Formula; Space group; System; Method; Remark; Result
anti-Ruddlesden–Popper Ca4Bi2O; -; -; r2SCAN meta-GGA; -; bulk modulus 49 GPa
RhZnSb; Fm-3m; -; r2SCAN+rVV10; -; magnetic moment 0.00 μB per atom
LaO; Cm; (20-3) surface; r2SCAN+rVV10; -; surface energy 1.14 J/m²
Mg2GeSiP4; I-4; -; r2SCAN+rVV10; -; "shear modulus 36 GPa; Young's modulus 92 GPa"
NiAs-type MgTe; P63/mmc; interstitial H; r2SCAN+rVV10, against HSE06's band edges; -; "defect's donor level, below the conduction-band bottom 0.13 eV; defect's acceptor level, above the valence-band top 1.38 eV; defect's deepest level, from the nearer band edge 0.13 eV; formation energy of interstitial H⁺ at the valence-band top 1.17 eV"
Ti2CoAl3; Pmm2; -; r2SCAN meta-GGA; -; "density 4.46 g/cm³; energy above competing phases 33 meV/atom; cohesive energy 4.62 eV/atom; states at Fermi level 0.46 per eV per atom"
La5Te4; I4/m; -; r2SCAN meta-GGA; -; "density 6.06 g/cm³; energy above competing phases 87 meV/atom; cohesive energy 4.74 eV/atom; states at Fermi level 0.82 per eV per atom"
Mo2Si; P4/nmm; -; DFT (PBEsol); -; "density 8.50 g/cm³; energy above competing phases 131 meV/atom; states at Fermi level 0.35 per eV per atom"
Mn5MoO13; P-3; -; r2SCAN+U+rVV10; the magnetic order is undecided; magnetic moment 0.79 μB per atom
Cs24Sn7Sb2Te23; P1; -; HSEsol; -; magnetic moment 0.00 μB per atom
Ca2SiO4; R-3; -; a hybrid's calculation of manganese's light (HSE06 ΔSCF on r2SCAN+U's structure, scaled to measurement); -; energy of Mn²⁺'s emission 1.95 eV
(101) Y4ON surface; P21/m; -; r2SCAN meta-GGA; -; surface energy 1.13 J/m²
KNb3O8; Cmmm; -; r2SCAN meta-GGA; -; "density 3.38 g/cm³; energy above competing phases 98 meV/atom; cohesive energy 6.33 eV/atom"
Sc3CrO6; R-3; -; r2SCAN meta-GGA; the magnetic order is undecided; magnetic moment 0.00 μB per atom
Dy3O4I; P4/mmm; -; r2SCAN meta-GGA; -; formation energy -3.47 eV per atom
YAg3Si2O7; P63/m; -; r2SCAN meta-GGA; -; magnetic moment 0.00 μB per atom